Calculated properties

optB88-vdW run on Bi (P4/nmm, tetragonal), at p = 1.5 GPa finished: volume = 34.0 Å3/atom; vs experimental value: Bi (R-3m) at ambient pressure: volume = 34.99 Å³/atom (4 K, diffraction)
r2SCAN+D3(BJ) run on 2H-ZnSe finished: volume = 22.2 Å3/atom; vs experimental value: volume = 22.39 Å³/atom (diffraction)
PET-OMat-S (machine-learned potential) run on L10 FeNi (P4/mmm, tetragonal) finished: E_form = -0.06 eV atom⁻¹
optB86b-vdW run on Sr₂ZrTiO₆ (Pmna, orthorhombic) (remark: doubtful: it includes the strain energy of another functional's geometry) finished: E_form = -3.47 eV atom⁻¹
GGA-PBE run on Hf₂PtNiGe₂ (P4̄m2, tetragonal), under biaxial strain of +2% in the (001) plane, other dimensions fixed finished: lowest optical phonon frequency at Γ (imaginary shown as negative) = 98.59 cm-1
GGA-PBE run on AuAg (R3̄m, rhombohedral), starting prototype: CuPt finished: E_form = -0.05 eV atom⁻¹; vs experimental value: Ag0.5Au0.5 (alloy, Fm-3m): formation enthalpy = -0.95 kcal/mol, or -0.0412 eV/atom (solid solution)
PBE+D2 run on TiCo₂Al (P4/mmm, tetragonal) finished: computed Eg = 0.00 eV
PET-OMAD-S (machine-learned potential) run on GaBN₂ (P4̄m2, tetragonal) finished: bulk elastic modulus = 257 GPa